First-principles data

tetragonal TiPbO₃ (P4mm) | r2SCAN | atomic volume: 13.1 Å^3/atom [lab value: volume = 12.66 Å³/atom (90 K, diffraction)]
TiZr₃Se₈ (I4̄2m) | MACE-MPA-0 (machine-learned potential) | atomic volume: 24.2 Å^3/atom
HgZn7Te8 (Pm), -1.5% biaxial strain in the (010) plane | PBEsol | atomic volume: 28.2 Å^3/atom
NbVSe₄ (Cmmm) | PBEsol | atomic volume: 21.2 Å^3/atom
SnCdW₆Se₆ (P6̄) | PBE | atomic volume: 21.7 Å^3/atom
TiZrBa₂S₆ (P3̄m1), (112̄0) biaxial strain, ε = -1.2% | PBEsol | atomic volume: 23.0 Å^3/atom
Cu₂LiNaSe₂ (P4mm) | PBEsol | atomic volume: 17.3 Å^3/atom
Al₄NP₃ (R3m) | PET-MAD-S 1.6 (machine-learned potential) | atomic volume: 17.8 Å^3/atom
orthorhombic PdS₂ | r2SCAN+rVV10 | atomic volume: 19.1 Å^3/atom [lab value: volume = 18.99 Å³/atom (diffraction)]
MnPSe₃ (R3̄) | LDA | atomic volume: 21.0 Å^3/atom
NbYO₄ (I4̄m2), under 4 GPa pressure | PBEsol | atomic volume: 14.2 Å^3/atom [lab value: NbYO4 (C2/c) at ambient pressure: volume = 12.22 Å³/atom (diffraction)]
dhcp La | revTPSS | atomic volume: 35.5 Å^3/atom [lab value: volume = 37.42 Å³/atom (diffraction)]
Cd₂MgS₂Se (P3m1) | MACE-MPA-0 (machine-learned potential) | atomic volume: 26.5 Å^3/atom
SnHf₃O₈ (Fmm2) | SevenNet-0 (machine-learned potential) | atomic volume: 11.5 Å^3/atom
NiCoGe₂ (P2₁) | MACE-MPA-0 (machine-learned potential) | atomic volume: 12.6 Å^3/atom
HfC (P6₃mc) | PBEsol | atomic volume: 14.3 Å^3/atom
PbZr₂O₃ (P6̄m2) | PET-OMat-S (machine-learned potential) | atomic volume: 15.5 Å^3/atom
CoRh (P6̄m2) | MACE-MPA-0 (machine-learned potential) | atomic volume: 12.9 Å^3/atom
LuTiFe11 (Imm2) | PBE | atomic volume: 12.8 Å^3/atom
WHfO₂ (P6̄) | PET-OMat-S (machine-learned potential) | atomic volume: 12.7 Å^3/atom
Sn₂KBr₅ (I4/mcm) | r2SCAN | atomic volume: 32.4 Å^3/atom
PtLu₂Li (Fm3̄m), uniaxially strained by +1.6% along [001] | SevenNet-l3i5 (machine-learned potential) | atomic volume: 20.5 Å^3/atom
C14 Fe₂Sc, ferromagnetic order | PBEsol | atomic volume: 13.3 Å^3/atom [lab value: Fe2Sc (Fd-3m): volume = 14.53 Å³/atom (diffraction)]
ZrNbRu2Si2 (Pm), at 2 GPa | r2SCAN | atomic volume: 15.2 Å^3/atom